{"formula": "TaP", "sg": "P-6m2", "case": "on the lattice of MoP", "xc": "GGA-PBEsol", "intrinsic resistivity at 300 K [micro-ohm cm]": 14.3, "experimental value": "unstrained TaP (I41md): resistivity 77.98 μΩ cm (single crystal, in the basal plane, 300 K, dc transport in a PPMS)"}
{"formula": "hexagonal WC", "sg": "P-6m2", "case": "+2.4% uniaxial strain along [0001], other dimensions held", "xc": "GGA-PBEsol", "intrinsic resistivity at 300 K [micro-ohm cm]": 12.1, "experimental value": "unstrained WC (WC type, P-6m2): resistivity 19.2 μΩ cm"}
{"formula": "W2NbCN2", "sg": "P3m1", "xc": "r²SCAN", "intrinsic resistivity at 300 K [micro-ohm cm]": 33.0}
{"formula": "purple plague (AuAl2)", "sg": "Fm-3m", "case": "at 5 GPa", "xc": "GGA-PBEsol", "intrinsic resistivity at 300 K [micro-ohm cm]": 5.4, "experimental value": "AuAl2 (face-centred cubic, Fm-3m) at ambient pressure: resistivity 7.9 μΩ cm"}
{"formula": "AlB2-type YB2", "xc": "r²SCAN", "intrinsic resistivity at 300 K [micro-ohm cm]": 14.6, "experimental value": "resistivity 39 μΩ cm (298 K)"}
{"formula": "orthorhombic OsB2", "case": "+1.2% biaxial strain in the (010) plane", "xc": "GGA-PBEsol", "intrinsic resistivity at 300 K [micro-ohm cm]": 25.7, "experimental value": "unstrained OsB2 (orthorhombic, Pmmn): resistivity 36 μΩ cm (ceramic, 300 K, four-probe ac resistivity)"}
{"formula": "B2 PdCu", "sg": "Pm-3m", "case": "-1.2% biaxial strain in the (001) plane", "xc": "GGA-PBEsol", "intrinsic resistivity at 300 K [micro-ohm cm]": 4.5, "experimental value": "unstrained PdCu (Pm-3m): resistivity 5.48 μΩ cm (polycrystal, 295 K, resistometry)"}
{"formula": "AlB2-type NbB2", "sg": "P6/mmm", "case": "-0.5% uniaxial strain along [0001]", "xc": "GGA-PBEsol", "intrinsic resistivity at 300 K [micro-ohm cm]": 8.4, "experimental value": "unstrained NbB2 (hexagonal, P6/mmm): resistivity 32 μΩ cm"}
{"formula": "B2 WMo", "xc": "GGA-PBEsol", "intrinsic resistivity at 300 K [micro-ohm cm]": 5.8}
{"formula": "Mo3ZrN4", "sg": "P-6m2", "xc": "GGA-PBEsol", "intrinsic resistivity at 300 K [micro-ohm cm]": 50.3}
{"formula": "NbMo", "sg": "Pm-3m", "xc": "GGA-PBEsol", "intrinsic resistivity at 300 K [micro-ohm cm]": 4.1}
{"formula": "hexagonal NiSe", "sg": "P63/mmc", "xc": "r²SCAN", "intrinsic resistivity at 300 K [micro-ohm cm]": 31.1}
{"formula": "α-Ta2C", "case": "+3% uniaxial strain along [0001]", "xc": "GGA-PBEsol", "intrinsic resistivity at 300 K [micro-ohm cm]": 15.9, "experimental value": "unstrained Ta2C (P-3m1): resistivity 49 μΩ cm (293 K)"}
{"formula": "211 MAX phase V2AlC", "case": "at 9 GPa", "xc": "GGA-PBEsol", "intrinsic resistivity at 300 K [micro-ohm cm]": 14.5, "experimental value": "V2AlC (211 MAX phase, P63/mmc) at ambient pressure: resistivity 25 μΩ cm (300 K)"}
{"formula": "TiCd", "sg": "P4/nmm", "case": "+3% biaxial strain in the (001) plane, other dimensions held", "xc": "GGA-PBEsol", "intrinsic resistivity at 300 K [micro-ohm cm]": 30.8}
{"formula": "WMoN", "sg": "R3m", "case": "on the lattice of TaMoN", "xc": "r²SCAN", "intrinsic resistivity at 300 K [micro-ohm cm]": 43.1}
{"formula": "rocksalt ZrN", "sg": "Fm-3m", "case": "-1% biaxial strain in the (001) plane", "xc": "r²SCAN", "intrinsic resistivity at 300 K [micro-ohm cm]": 13.7, "experimental value": "unstrained ZrN (cubic, Fm-3m): resistivity 20 μΩ cm (293 K)"}
{"formula": "hcp Y", "sg": "P63/mmc", "xc": "r²SCAN", "intrinsic resistivity at 300 K [micro-ohm cm]": 60.9, "experimental value": "resistivity 57 μΩ cm (298 K)"}
{"formula": "B2 RuGa", "sg": "Pm-3m", "xc": "GGA-PBEsol", "intrinsic resistivity at 300 K [micro-ohm cm]": 11.2}
{"formula": "LuAu2", "sg": "I4/mmm", "xc": "GGA-PBEsol", "intrinsic resistivity at 300 K [micro-ohm cm]": 8.0}
{"formula": "Lu", "sg": "P63/mmc", "case": "at 2 GPa", "xc": "r²SCAN", "intrinsic resistivity at 300 K [micro-ohm cm]": 48.0, "experimental value": "Lu (hcp, P63/mmc) at ambient pressure: resistivity 60 μΩ cm (298 K)"}
{"formula": "ZrCu", "sg": "P4/nmm", "xc": "r²SCAN", "intrinsic resistivity at 300 K [micro-ohm cm]": 19.2, "experimental value": "ZrCu (amorphous): resistivity 178 μΩ cm (metallic glass)"}
{"formula": "fluorite-type LaH2", "sg": "Fm-3m", "case": "+1% biaxial strain in the (001) plane", "xc": "GGA-PBEsol", "intrinsic resistivity at 300 K [micro-ohm cm]": 16.6, "experimental value": "unstrained LaH2 (Fm-3m): resistivity 30 μΩ cm (295 K)"}
{"formula": "face-centered cubic Ag", "case": "at 3 GPa", "xc": "GGA-PBEsol", "intrinsic resistivity at 300 K [micro-ohm cm]": 1.5, "experimental value": "Ag (cubic, Fm-3m) at ambient pressure: resistivity 1.59 μΩ cm (293 K)"}
{"formula": "B2 MgAg", "sg": "Pm-3m", "case": "+1.5% biaxial strain in the (001) plane", "xc": "r²SCAN", "remark": "doubtful: the k-mesh, or the interpolation on it, may be too coarse", "intrinsic resistivity at 300 K [micro-ohm cm]": 3.9, "experimental value": "unstrained MgAg (Pm-3m): resistivity 4.873 μΩ cm"}
{"formula": "TaMoC2", "sg": "P-3m1", "xc": "GGA-PBEsol", "intrinsic resistivity at 300 K [micro-ohm cm]": 37.8}
{"formula": "fcc Al", "case": "+0.5% uniaxial strain along [110]", "xc": "GGA-PBEsol", "intrinsic resistivity at 300 K [micro-ohm cm]": 2.4, "experimental value": "unstrained Al (Fm-3m): resistivity 2.82 μΩ cm (bulk)"}
{"formula": "Pd", "sg": "Fm-3m", "xc": "r²SCAN", "intrinsic resistivity at 300 K [micro-ohm cm]": 9.7, "experimental value": "resistivity 10.8 μΩ cm (fcc, 273 K)"}
{"formula": "AuAg2Cd", "sg": "P-3m1", "xc": "GGA-PBEsol", "intrinsic resistivity at 300 K [micro-ohm cm]": 3.9}
{"formula": "Zr4Al2CN", "sg": "P-3m1", "case": "on the lattice of Ti4Al2CN", "xc": "GGA-PBEsol", "intrinsic resistivity at 300 K [micro-ohm cm]": 28.1}
{"formula": "HfZrN2", "sg": "P4/mmm", "xc": "r²SCAN", "intrinsic resistivity at 300 K [micro-ohm cm]": 15.1}
{"formula": "CuRu3", "sg": "P-6m2", "case": "on the lattice of MoRu3", "xc": "GGA-PBEsol", "intrinsic resistivity at 300 K [micro-ohm cm]": 12.2}